First-principles data

Calculations on TiCoNiAl2 (No. 6) (1 + 1 superlattice) with EAM (force field) (remark: doubtful: it relaxed to a cell whose proportions differ from the given one's by over 8%) yield a bulk modulus of 96 GPa.

Calculations on Y2Pt2NiPdIn2 (P3m1) (2 + 2 superlattice) with GGA-PBEsol yield a formation energy of -0.81 eV per atom.

Calculations on V3Mo3RhGa (No. 148) (2 + 2 superlattice) with r2SCAN meta-GGA yield a volume of 14.3 Å³ per atom.

As measured, Sr2CuO3 (Immm) has a volume of 14.54 Å³/atom (diffraction). Calculations on Sr2CuO3 (No. 71) with MACE-MPA-0 (machine-learned potential) yield a volume of 14.9 Å³ per atom.

With TM, we obtain for IrGa2 (C2/m) (remark: doubtful: it includes the strain energy of another functional's geometry) a formation energy of -0.44 eV per atom.

With HSE06 hybrid DFT, we obtain for CdZn2BiSb (P3m1) (1 + 1 superlattice) a calculated band gap of 0.00 eV.

Calculations on Zr2Mn2Co2SnPb (No. 115) (1 + 1 superlattice) with r2SCAN+rVV10 (remark: not the ground state; doubtful: the cells may be in different spin or electronic states, so their differences needn't come from the stated change) yield a volume of 16.7 Å³ per atom.

With GGA-PBEsol, we obtain for Co2NiPdSi4 (No. 1) (1 + 1 superlattice) a volume of 11.5 Å³ per atom.

Calculations on Ba4Pt2AuZn (No. 187) with HSE06 hybrid DFT yield a density of states within about 0.4 eV of the Fermi level of 0.596 states/eV per atom.

With HSE06 hybrid DFT, we obtain for Sr3CaCuAgSb2 (No. 6) (2 + 2 superlattice) a calculated band gap of 0.30 eV.

With GGA-PBEsol, we obtain for huebnerite MnWO4 (remark: not the ground state) an electron effective mass of 1.60 electron masses.

With r2SCAN-L, we obtain for YCoFeGe2 (No. 119) a density of states within about 0.4 eV of the Fermi level of 0.624 states/eV per atom.

With LDA (VWN), we obtain for PdCuTe2Se2 (No. 10) (1 + 1 superlattice) a calculated band gap of 0.00 eV.

With DD-RSH-CAM, we obtain for Sr2Sb2O4BrCl (P-1) (2 + 2 superlattice) a calculated band gap of 5.52 eV.

With HSE06 hybrid DFT, we obtain for Rb4CuAgP2 (Amm2) (2 + 2 superlattice) a volume of 30.9 Å³ per atom.

Calculations on Ni2GaSnAl (No. 13) (2 + 2 superlattice) with r2SCAN meta-GGA yield a formation energy of -0.35 eV per atom.

Calculations on Nb2SeS (No. 25) (3 + 3 superlattice) with GGA-PBEsol yield a volume of 16.2 Å³ per atom.

With GGA-PBEsol, we obtain for Sr2AgPdAu8 (No. 187) (1 + 1 superlattice) a formation energy of -0.45 eV per atom.

With TPSS, we obtain for Zr2NbVC2N2 (P2/m) (2 + 2 superlattice) (remark: doubtful: it includes the strain energy of another functional's geometry) a formation energy of -1.03 eV per atom.

Calculations on CoFe3PdNi (No. 6) with PBEsol+DMFT yield a largest lasting moment of a d shell in the paramagnet of 2.297 μB and a largest instantaneous moment of a d shell of 2.621 μB.

When AlSb (F-43m) is measured, the density is 4.26 g/cm³ (300 K). With r2SCAN meta-GGA, we obtain for AlSb (No. 194) a density of 5.277 g/cm³, a mean distance to the nearest neighbour of 2.863 Å, a lattice constant a of 4.142 Å, a lattice constant c of 6.299 Å and a mean distance from Sb to its 6 nearest neighbours of 2.863 Å.

With HSEsol, we obtain for LiYCu2P2 (No. 164) a density of states within about 0.4 eV of the Fermi level of 0.045 states/eV per atom.

With GGA-PBEsol, we obtain for MoWV8 (P4/n) (2 + 2 superlattice) a density of states within about 0.4 eV of the Fermi level of 1.351 states/eV per atom.

With r2SCAN+SOC, we obtain for CaYS2 (P4/mmm) a density of states within about 0.4 eV of the Fermi level of 0.278 states/eV per atom.

Calculations on HfPdNiGa (No. 216) with RPA@r2SCAN yield a formation energy of -0.61 eV per atom.

With r2SCAN meta-GGA, we obtain for Sn3Pb3Se2Te4 (No. 6) a volume of 32.5 Å³ per atom.

Calculations on NbMoB4 (No. 191) (1 + 1 superlattice) with TPSS yield a density of states within about 0.4 eV of the Fermi level of 0.403 states/eV per atom.

Calculations on SrMgPF (No. 129) with mBEEF yield a formation energy of -2.27 eV per atom.

Calculations on Cu4TiGeSe3S3 (Cm) (2 + 2 superlattice) with r2SCAN meta-GGA yield a formation energy of -0.57 eV per atom.

Calculations on Cr4CoRh (No. 51) (2 + 2 superlattice) with PET-OMat-S (machine-learned potential) yield a volume of 12.0 Å³ per atom.

Calculations on Y4PdPtAl2 (No. 25) (1 + 1 superlattice) with HSE06 hybrid DFT (remark: doubtful: it includes the strain energy of another functional's geometry) yield a formation energy of -0.85 eV per atom.

Calculations on Bi2TaNbO8 (No. 2) (2 + 2 superlattice) with MACE-MPA-0 (machine-learned potential) yield a volume of 13.9 Å³ per atom.